A (10-10) slab of trigonal titanium tantalum aluminum carbide TiTaAlC (P-3m1) (5.3 Å film) was studied in DFT (PBE), where its near-Fermi-level density of states (DOS, window half-width ≈ 0.2 eV) equals 0.720 states/eV per atom.
Within DFT (r2SCAN), monoclinic Ga7AlSb2PAs5 (Pm) is found to have a me* of 0.08 m_0.
Within r2SCAN+rVV10, a nanosheet of 2H graphite (carbon) (4 layers) (remark: doubtful) is found to have a vacuum work function of 4.36 eV. Experiment gives C (graphene, P63/mmc) a work function of 4.6 eV (monolayer).
A (110) slab of chalcopyrite InGaP2 (8.0 Å film) was studied in DFT (PBEsol), where its electron affinity (EA) equals 4.07 eV.
A sheet of AuI (P42/ncm) (1 layer) was studied in DFT (LDA), where its me* equals 1.21 m_0.
V2AsP (Amm2) was studied in DFT (PBEsol), where its E_form equals -0.71 eV/atom.
A (110) slab of orthorhombic Na2Mg2SbAs (Pmma) (6.7 Å film) was studied in DFT (PBEsol), where its surface energy σ equals 0.60 J m⁻².
tetragonal magnesium zinc oxide MgZn5O6 (P-4m2) was studied in rigid-ion Morse (force field), where its average volume per atom equals 14.4 A^3/atom.
Within PET-OMat-S (machine-learned potential), Al5PSb4 (Imm2) is found to have a vt (polycrystal) of 2.822 km s⁻¹ and a Debye characteristic temperature from elastic data of 307.2 K.
Within DFT (PBE), Al substituting for Zn in β-brass (CuZn) (Pm-3m) (1 in 16) is found to have a substitutional energy of -0.33 eV.
A (10-10) slab of hexagonal indium bismuthide (P6_3/mmc) (14.4 Å film) was studied in DFT (PBEsol), where its mean nearest-neighbour distance equals 3.111 Å, its film thickness t from the outermost nuclear positions equals 12.68 Å and its minimum interatomic distance equals 3.064 Å.
A neutral missing Ga atom in rhombohedral indium gallium aluminum oxide In2GaAlO6 (R3) (40-atom cell, from the pure elements) was studied in DFT (r2SCAN) (remark: doubtful: it includes the strain energy of another functional's geometry), where its ΔEf equals 9.24 eV.
A sheet of In2SeS (R3m) (2 layers) was studied in DFT (LDA), where its me* equals 0.17 m_0.
Within rigid-ion Morse (force field), cubic BaSrSnTiO6 (F-43m) is found to have an arithmetic mean of the Voigt and Reuss shear moduli of 90.58 GPa, a Young's modulus (Voigt–Reuss–Hill average) of 228.6 GPa, a maximum zone-centre vibrational frequency of the computational cell of 832.6 1/cm, a VRH Poisson's ratio of 0.262, a longitudinal sound velocity vl (polycrystalline) of 6.734 km s⁻¹ and a vt (polycrystal) of 3.825 km s⁻¹.
Within DFT (r2SCAN), Bi substituting for Nb (next to 2 C and 4 N) in monoclinic Ti3Nb2CN4 (Cm) (1 in 6) is found to have a near-Fermi-level density of states (DOS, window half-width ≈ 0.4 eV) of 0.371 states/eV per atom.
A (010) slab of orthorhombic platinum palladium silicide PtPdSi2 (Pmc2_1) (18.0 Å film) was studied in WC, where its near-Fermi-level density of states (DOS, window half-width ≈ 0.2 eV) equals 0.434 states/eV per atom.